PBE+D3(BJ) run on monoclinic VSnSe4 in C2/m finished: magnetic moment = 0.13 Bohr magnetons per atom
LDA run on rhombohedral Ge2WCrTe6 in R3, 2D sheet, 2 layers finished: magnetic moment = 0.23 Bohr magnetons per atom
optB86b-vdW run on W (tungsten), (111) surface slab, about 7 Å thick, with Fe for the outermost W finished: magnetic moment = 0.54 Bohr magnetons per atom
revPBE run on cubic VPt3 in Pm-3m finished: magnetic moment = 0.32 Bohr magnetons per atom [measured: saturation moment per atom 0.025 μB (4.2 K, high-field magnetization to 150 kOe)]
PBEsol run on tetragonal rutile vanadium dioxide finished: magnetic moment = 0.33 Bohr magnetons per atom
PBE+D3(BJ) run on cubic ZnCuAl4O8 in F-43m finished: magnetic moment = 0.07 Bohr magnetons per atom
PBEsol run on tetragonal IrMn in P4/mmm (remark: doubtful) finished: magnetic moment = 0.51 Bohr magnetons per atom
LAK run on orthorhombic TaV2Mn3Sn2 in Amm2 (remark: doubtful) finished: magnetic moment = 0.79 Bohr magnetons per atom
r2SCAN run on monoclinic TiTa3O8 in P2/m finished: magnetic moment = 0.08 Bohr magnetons per atom
optB88-vdW run on trigonal FeCo2 (0001) in P-3m1, 18.5 Å film finished: magnetic moment = 1.95 Bohr magnetons per atom
WC run on L10 NiFe in P4/mmm finished: magnetic moment = 1.56 Bohr magnetons per atom [measured: Fe0.5Ni0.5 (alloy, Fm-3m): saturation moment per atom 1.65 μB (magnetisation)]
PBE run on CuSeO4 in Cmcm finished: magnetic moment = 0.17 Bohr magnetons per atom
PBEsol run on MnNi2In in Fm-3m finished: magnetic moment = 1.06 Bohr magnetons per atom [measured: saturation moment per atom 1.1 μB]
PBE run on NiPd, (110) surface slab, about 8 Å thick ({100} on the underlying cubic axes), with Co for the outermost Ni finished: magnetic moment = 0.87 Bohr magnetons per atom
WC run on orthorhombic Hf2Zr4TiNbO16 in Imm2 finished: magnetic moment = 0.04 Bohr magnetons per atom
PBEsol run on monoclinic Mg2MnB6 (001) in C2/m, 6.1 Å film finished: magnetic moment = 0.24 Bohr magnetons per atom